At the GGA-PBEsol level, Cu2InAlO4 [Imm2] (-2% biaxial strain in the (100) plane) shows a V/N of 11.5 Å^3/atom.
According to r²SCAN, hcp Ag has a V/N of 17.3 Å^3/atom. When it is measured, the volume is 17.81 Å³/atom (diffraction).
According to MACE-MPA-0 (machine-learned potential), Ga<sub>2</sub>Al<sub>2</sub>Sb<sub>3</sub>As [R3m] has a V/N of 28.4 Å^3/atom.
At the GGA-PBEsol level, CdZnAsCl [R3m] (at 1.5 GPa) shows a V/N of 24.3 Å^3/atom.
At the PBE+D3(BJ) level, ordered InP<sub>0.25</sub>As<sub>0.75</sub> [Cm] shows a V/N of 27.8 Å^3/atom.
At the r²SCAN+rVV10 level, NiMo [P-6m2] shows a V/N of 13.1 Å^3/atom.
According to MACE-MPA-0 (machine-learned potential), Ba<sub>3</sub>ZrPb<sub>2</sub>O<sub>9</sub> [P-3m1] has a V/N of 16.1 Å^3/atom.
At the SevenNet-l3i5 (machine-learned potential) level, Ti<sub>3</sub>Al<sub>5</sub> [Pmmm] (-1% uniaxial strain parallel to [100]) shows a V/N of 16.0 Å^3/atom.
At the PBE+D3(BJ) level, cubic BAs shows a V/N of 13.8 Å^3/atom. In experiments on it, the volume is 13.63 Å³/atom (diffraction).
According to MACE-MPA-0 (machine-learned potential), Mg<sub>4</sub>TeO<sub>7</sub> [F-43m] has a V/N of 13.7 Å^3/atom.
At the GFN1-xTB (tight binding) level, ordered AlP<sub>0.4</sub>As<sub>0.6</sub> [R3m] shows a V/N of 21.5 Å^3/atom.
According to rigid-ion Morse (force field), BaSr<sub>2</sub>Ti<sub>3</sub>O<sub>9</sub> [P-3m1] ((11-20) in-plane biaxial strain of -1%) has a V/N of 12.2 Å^3/atom.
According to GGA-PBEsol, Na<sub>6</sub>S<sub>5</sub>O [P3] has a V/N of 21.4 Å^3/atom.
At the RPBE level, LiScHfZrO6 [I-4] shows a V/N of 12.8 Å^3/atom.
At the EAM (force field) level, W<sub>6</sub>Mo [Fmmm] ((010) in-plane biaxial strain of -2%) shows a V/N of 15.5 Å^3/atom.
At the EAM (force field) level, AgCu<sub>11</sub>Al<sub>4</sub> [P-4m2] (at 3 GPa) (remark: doubtful: it relaxed to a cell whose proportions differ from the given one's by over 8%) shows a V/N of 13.2 Å^3/atom.
According to DFT-LDA, BaZrGe<sub>2</sub> [Pmn2<sub>1</sub>] (+2% uniaxial strain parallel to [010]) has a V/N of 23.3 Å^3/atom.
According to PBE+D3(BJ), alpha-Ga<sub>2</sub>O<sub>3</sub> (at 3 GPa) has a V/N of 9.9 Å^3/atom. As measured, Ga2O3 (C2/m) at ambient pressure has a volume of 10.44 Å³/atom (273 K, diffraction).
At the GGA-PBE level, MoNbN [P3m1] shows a V/N of 13.1 Å^3/atom.
At the GGA-PBEsol level, Ti4H5 [P-42m] (-3% biaxial strain in the (001) plane) shows a V/N of 8.6 Å^3/atom.
According to CHGNet 0.3.0 (machine-learned potential), Hg<sub>3</sub>SeTe<sub>2</sub> [P-3m1] (at 1 GPa) has a V/N of 27.2 Å^3/atom.
At the r²SCAN level, SiC [Cm] shows a V/N of 10.7 Å^3/atom. Experiment gives SiC (R3m) a volume of 10.35 Å³/atom (diffraction).
According to GGA-PBEsol, ordered Mg<sub>0.5</sub>Zn<sub>0.5</sub>O [R3m] (at 8 GPa) has a V/N of 11.3 Å^3/atom.
At the GGA-PBEsol level, Ba<sub>2</sub>ZrTiO<sub>6</sub> [Fm-3m] shows a V/N of 13.5 Å^3/atom.